crystal, space group, case, method, result, measured
LiTiRhPb, "F-43m, #216", -, r2SCAN, energy of formation -0.49 eV per atom, -
InGa2Ge, "P4/mmm, #123", -, HSE06, energy of formation 0.17 eV per atom, -
15R-SiC, -, under uniaxial strain of +0.8% in the [11-20] direction, MGGAC, calculated smallest direct gap 4.030 eV, "unstrained SiC (3C, F-43m): smallest direct gap 5.8 eV (X5v-X1c critical point transition, assigned with band calculation, reflectivity)"
NaMgAs, F-43m, -, rSCAN, calculated smallest direct gap 1.481 eV, -
CsGaNH, "P3m1, #156", -, r²SCAN+D4, energy of formation -0.17 eV per atom, -
Ag2InGaSe4, "I-4, #82", -, HSE06, calculated smallest direct gap 1.198 eV, "AgGa0.5In0.5Se2 (alloy, I-42d): band gap 1.4 eV (optical transmission edge)"
Fe3GaSb2, "P6/mmm, #191", -, MACE-MPA-0 (machine-learned potential), volume 16.9 Å³ per atom, -
ordered NbAs0.125P0.875, "Cmm2, #35", at a pressure of 12 GPa, PBEsol, density of states within about 0.4 eV of the Fermi level 0.224 states/eV per atom, -